At the DFT-PBE level, Ba₃N (P6₃/mcm) shows a unit cell dimension a of 7.710 angstrom and a lattice parameter c of 7.057 angstrom. Measurements on it find a = 7.642, c = 7.05 Å (293 K). According to DFT-PBEsol, a Ga substitutional on Ge in GeSi₂N₄ (P2₁/m) (on 1 of 4 sublattice sites) has a unit cell dimension a of 7.751 angstrom, a b of 2.966 angstrom, a lattice parameter c of 7.824 angstrom, an average nearest-neighbor distance at the 4-coordinate dopant site of 1.877 angstrom and a ΔV/V (per-atom volumes) of 0.848 %. At the DFT-PBE level, BeCdSi₂P₄ (I-4) shows a unit cell dimension a of 5.396 angstrom and a lattice parameter c of 10.53 angstrom. At the DFT-PBEsol level, ScInGa₂O₆ (R3) shows a unit cell dimension a of 5.192 angstrom, a lattice parameter c of 14.04 angstrom, a ρ of 6.008 g/cm^3, an average nearest-neighbour interatomic distance of 1.977 angstrom and an average distance from Ga to its 6 nearest neighbors of 2.013 angstrom. At the PBE+D3(BJ) level, a Sb substitutional on Se (site 3 of 3) in Mo₂SSe₃ (P3m1) (on 1 of 12 sublattice sites) shows a unit cell dimension a of 3.245 angstrom, a lattice parameter c of 12.65 angstrom, an average nearest-neighbor distance at the 3-coordinate dopant site of 2.760 angstrom and a ΔV/V (per-atom volumes) of 0.795 %. According to DFT-PBE, a S substitutional on O in Y₂BiO₂ (I4/mmm) (x_S = 25%) has a unit cell dimension a of 4.057 angstrom, a lattice parameter c of 13.76 angstrom, an average nearest-neighbor distance at the 4-coordinate dopant site of 2.504 angstrom and a ΔV/V (per-atom volumes) of 10.34 %. According to DFT-PBEsol, Sc2MgO4 (Fd-3m) has a unit cell dimension a of 8.730 angstrom. According to DFT-PBEsol, RbKGa2H8 (Cmmm) has a unit cell dimension a of 7.449 angstrom, a b of 7.455 angstrom, a lattice parameter c of 5.224 angstrom, a ρ of 3.115 g/cm^3, an average nearest-neighbour interatomic distance of 1.924 angstrom and an average distance from Ga to its 6 nearest neighbors of 1.800 angstrom. According to DFT-PBEsol, a (111)-oriented film of IrSi₂ (thickness t ≈ 10 Å) has a unit cell dimension a of 4.012 angstrom, an average nearest-neighbour interatomic distance of 2.430 angstrom and a thickness t measured between outermost atomic centres of 8.049 angstrom. At the DFT-PBEsol level, Li substituting for Cd (next to 1 S and 3 Se) in Cd2Zn2S3Se (P3m1) (1 in 8) shows a unit cell dimension a of 3.922 angstrom, a lattice parameter c of 13.27 angstrom, an average nearest-neighbor distance at the 4-coordinate dopant site of 2.429 angstrom and a ΔV/V (per-atom volumes) of -2.146 %. At the DFT (r2SCAN) level, a Sb substitutional on As (site 2 of 2) in Ta₄As₃P (C2) (on 1 of 12 sublattice sites) shows a unit cell dimension a of 4.850 angstrom, a b of 11.68 angstrom, a lattice parameter c of 4.850 angstrom, an average nearest-neighbor distance at the 6-coordinate dopant site of 2.708 angstrom and a ΔV/V (per-atom volumes) of 1.378 %. At the DFT-PBEsol level, In₅AlP₅As (P3m1) shows a unit cell dimension a of 4.132 angstrom and a lattice parameter c of 20.25 angstrom. According to DFT-PBEsol, alpha-diplatinum silicide has a unit cell dimension a of 3.928 angstrom, a lattice parameter c of 5.951 angstrom, a ρ of 15.13 g/cm^3, an average nearest-neighbour interatomic distance of 2.464 angstrom and a shortest interatomic contact of 2.464 angstrom. In experiments on it, a = 3.933, c = 5.91 Å (α, ZrH2 type, at 34 at.% Si) and the density is 15.196 g/cm³ (α, ZrH2 type, at 34 at.% Si, X-ray density). According to DFT-PBE, Si substituting for Ga in Al3GaO6 (R3) (1 in 4) has a unit cell dimension a of 4.878 angstrom, a lattice parameter c of 13.27 angstrom, an average nearest-neighbor distance at the 6-coordinate dopant site of 1.862 angstrom and a ΔV/V (per-atom volumes) of 0.386 %. According to DFT (r2SCAN), a Pb substitutional on In (site 1 of 3) in In₃GaP₄ (R3m) (on 1 of 12 sublattice sites) has a unit cell dimension a of 4.118 angstrom, a lattice parameter c of 40.43 angstrom, an average nearest-neighbor distance at the 4-coordinate dopant site of 2.663 angstrom and a ΔV/V (per-atom volumes) of 1.567 %. At the DFT-PBEsol level, FePd₃Cu₃Al (P-4m2) shows a unit cell dimension a of 3.694 angstrom and a lattice parameter c of 7.595 angstrom. According to DFT-PBEsol, KLiTe (P4/nmm) (under +1.5% of biaxial strain in the (001) plane) has a unit cell dimension a of 4.849 angstrom and a lattice parameter c of 7.550 angstrom. In the lab, unstrained KLiTe (P4/nmm) shows a = 4.839 Å (Guinier X-ray powder diffraction). According to PBE+D3(BJ), niobium diarsenide (I4/mmm) has a unit cell dimension a of 3.393 angstrom and a lattice parameter c of 8.458 angstrom. According to DFT-PBEsol, a (10-10) film of GaN (about 8 Å thick) has a unit cell dimension a of 3.181 angstrom, a b of 5.184 angstrom, an average nearest-neighbour interatomic distance of 1.872 angstrom and a thickness t measured between outermost atomic centres of 6.390 angstrom. According to DFT (r2SCAN), a Ti substitutional on Hf (next to 3 C and 3 N) in Hf₂ZrCN₂ (P3m1) (on 1 of 8 sublattice sites) has a unit cell dimension a of 3.235 angstrom, a lattice parameter c of 7.914 angstrom, an average nearest-neighbor distance at the 6-coordinate dopant site of 2.272 angstrom and a ΔV/V (per-atom volumes) of -1.233 %. According to DFT-PBE, TiTaC₂ (R-3m) has a unit cell dimension a of 3.122 angstrom, a lattice parameter c of 15.24 angstrom, a ρ of 9.795 g/cm^3, an average nearest-neighbour interatomic distance of 2.199 angstrom and a shortest interatomic contact of 2.194 angstrom. According to rev-vdW-DF2, Sn2Ge2Se3Te (Pm) has a unit cell dimension a of 4.301 angstrom, a b of 4.163 angstrom, a lattice parameter c of 11.99 angstrom, a ρ of 5.852 g/cm^3, an average nearest-neighbour interatomic distance of 2.721 angstrom and a cell angle beta (conventional cell) of 99.01 °. At the rVV10 level, WMo₃S₄Te₄ (P3m1) shows a unit cell dimension a of 3.405 angstrom and a lattice parameter c of 26.57 angstrom. At the DFT (LDA) level, a Zn substitutional on Cu in chalcopyrite copper gallium diselenide (I-42d) (doped at 1 in 8, biaxially strained by +0.75% in the (001) plane) shows a unit cell dimension a of 5.565 angstrom, a lattice parameter c of 11.02 angstrom, an average nearest-neighbor distance at the 4-coordinate dopant site of 2.430 angstrom and a ΔV/V (per-atom volumes) of 1.444 %.